First-principles data

When Co1 Hf2 Ir3 Si4 in C222, no. 21 is calculated with PBE, the mass density is 12.18 g/cm³, the average nearest-neighbor distance is 2.447 Å, the lattice parameter a is 5.550 Å, the cell parameter along the b axis is 9.780 Å, the lattice parameter c is 5.551 Å and the Ir-site bond length averaged over the 4 nearest neighbours is 2.377 Å.
When Hf1 O6 Pb2 Zr1 in P4/mmm, no. 123 is calculated with PBEsol, the mass density is 9.194 g/cm³, the average nearest-neighbor distance is 2.233 Å, the lattice parameter a is 4.130 Å, the lattice parameter c is 8.261 Å and the Zr-site bond length averaged over the 6 nearest neighbours is 2.068 Å.
When CsCl-type RbCl (-2.4% biaxial strain in the (110) plane) is calculated with PBEsol, the mass density is 3.525 g/cm³, the average nearest-neighbor distance is 3.286 Å, the distance from rubidium to the closest atom in its first coordination shell is 3.286 Å, the maximum distance from Rb to its first-shell neighbors is 3.381 Å and the lattice strain perpendicular to the (110) planes is 1.782 %. Measurements on unstrained RbCl (cubic, Fm-3m) find a density of 2.797 g/cm³ (single crystal, 300 K).
We ran r2SCAN on Br5 Cs1 F1 Pd1 Rb1 in Imm2, no. 44 and found that its mass density is 4.287 g/cm³, its average nearest-neighbor distance is 2.634 Å, its lattice parameter a is 7.307 Å, its cell parameter along the b axis is 7.461 Å, its lattice parameter c is 10.56 Å and its mean first-shell distance ⟨R⟩ for the F site is 1.982 Å.
We ran PBEsol on Cd1 Na2 S4 Sn1 in I-42m, no. 121 and found that its mass density is 3.876 g/cm³, its average nearest-neighbor distance is 2.596 Å, its lattice parameter a is 7.270 Å, its lattice parameter c is 6.571 Å and its S-site bond length averaged over the 2 nearest neighbours is 2.493 Å.
We ran PBEsol on VFe2Al in Fm-3m and found that its mass density is 7.022 g/cm³, its average nearest-neighbor distance is 2.442 Å, its lattice parameter a is 5.640 Å and its V-site bond length averaged over the 8 nearest neighbours is 2.442 Å. As measured, it has a = 5.761 Å.
We ran PBE on NbWC in P3m1 and found that its mass density is 12.02 g/cm³, its average nearest-neighbor distance is 2.147 Å, its lattice parameter a is 3.101 Å, its lattice parameter c is 4.791 Å and its Nb-site bond length averaged over the 3 nearest neighbours is 2.181 Å.
When bcc In is calculated with PBEsol, the mass density is 7.493 g/cm³, the average nearest-neighbor distance is 3.209 Å, the lattice parameter a is 3.706 Å and the In-site bond length averaged over the 8 nearest neighbours is 3.209 Å. Experiment gives In (phase not stated) a density of 7.28 g/cm³ (4.2 K).